crystal; space group; system; functional; V/N [Å^3/atom]; expt.
CdSc2PbO6; P-6m2; -; DFT (PBE); 14.1; -
Ti2RhAl; P4/mmm, No. 123; -; DFT (PBEsol); 14.8; -
WTa2; I4/mmm, No. 139; -; DFT (PBEsol); 16.9; -
Mg2Hg4Se3Te3; P3m1, No. 156; -; MACE-MPA-0+D3(BJ) (machine-learned potential); 31.5; -
PbZrO3; Amm2, No. 38; -1.6% biaxial strain in the (001) plane; LAK; 14.9; unstrained PbZrO3 (Amm2): volume = 14.36 Å³/atom (diffraction)
PtGe; P213; -; PET-OMat-S (machine-learned potential); 16.9; PtGe (Pnma): volume = 16.14 Å³/atom (diffraction)
W5Mo3; P2; at 16 GPa; EAM (force field); 15.1; -
willemite-II Si3N4; -; +3% biaxial strain in the (001) plane; PET-OMat-S+D3(BJ) (machine-learned potential); 9.9; unstrained Si3N4 (P63/m): volume = 10.40 Å³/atom (295 K, diffraction)
SrC2-I; -; +1% uniaxial strain along [001]; PET-OMat-S (machine-learned potential); 19.4; unstrained SrC2 (I4/mmm): volume = 19.09 Å³/atom (diffraction)
Pt2Bi3P; P2_1, No. 4; -; PET-OMAD-S (machine-learned potential); 22.7; -
SiO2; Pna21; -1.5% uniaxial strain along [001]; Tersoff (force field); 15.7; unstrained SiO2 (P3221): volume = 12.55 Å³/atom (diffraction)
Na4CuPdF8; P-1, No. 2; +2.4% biaxial strain in the (001) plane; DFT (PBEsol); 13.1; -
BaMgAsF; P4/nmm, No. 129; -; SevenNet-l3i5+D3(BJ) (machine-learned potential); 22.9; -
HfNbZr2O8; I-42m, No. 121; -; MACE-MPA-0 (machine-learned potential); 11.5; -
LuPtSn; P-62m, No. 189; -; r2SCAN meta-GGA; 20.9; -
ScIn2YN4; C2/m; -; DFT (PBEsol); 12.6; -
ordered Si0.5Ge0.5; Pmma, No. 51; -1.2% biaxial strain in the (100) plane; MACE-MPA-0 (machine-learned potential); 21.3; -
ordered Ga0.8Al0.2N; I-4m2, No. 119; -; SevenNet-l3i5 (machine-learned potential); 11.5; -
BiSc3SeTe5; Cm; -; PBE+D3(BJ); 28.4; -
Nb3Mo3Al2; Pmm2, No. 25; -0.8% uniaxial strain along [100]; PET-MAD-S 1.6 (machine-learned potential); 16.2; -
BiSbSe2Te; C2/m, No. 12; -3% uniaxial strain along [001]; PET-OMAD-S+D3(BJ) (machine-learned potential); 27.0; -
ordered In0.75Ga0.25Se; Cm, No. 8; -; r2SCAN+D3(BJ)-ATM; 28.5; -
Ag4HfS4; I-42m, No. 121; -; PET-OMAD-S (machine-learned potential); 22.1; -
WTe2; Pmn21; -; rVV10; 27.0; -